We ran PBE on PVO3 [P4mm] (at 5 GPa) and found that its cell volume per atom is 11.7 A^3/atom.
When InBAl2Sb4 [Pm] is calculated with LDA, the cell volume per atom is 26.7 A^3/atom.
We ran Tersoff (force field) on SiGe [Iba2] (biaxial ε_∥ = +1.2%, (001) plane) and found that its cell volume per atom is 19.9 A^3/atom.
When potassium triiodomercurate(II) [Pm-3m] is calculated with r²SCAN, the cell volume per atom is 42.8 A^3/atom. In the lab, KHgI3 (Pna21) shows a volume of 46.80 Å³/atom (diffraction).
We ran PET-MAD-S 1.6 (machine-learned potential) on Al5GaSb6 [P31m] and found that its cell volume per atom is 29.4 A^3/atom.
When IrPtNi2Si4 [Pm] (uniaxial strain ε = +1% along [001]) is calculated with MACE-MPA-0 (machine-learned potential), the cell volume per atom is 13.7 A^3/atom.
When WC [Fm-3m] (-1.5% biaxial strain in the (110) plane) is calculated with rev-vdW-DF2, the cell volume per atom is 10.3 A^3/atom. In the lab, unstrained WC (P-6m2) shows a volume of 10.32 Å³/atom (diffraction).
We ran LDA on K2AgAlCl6 [Fm-3m] and found that its cell volume per atom is 23.2 A^3/atom.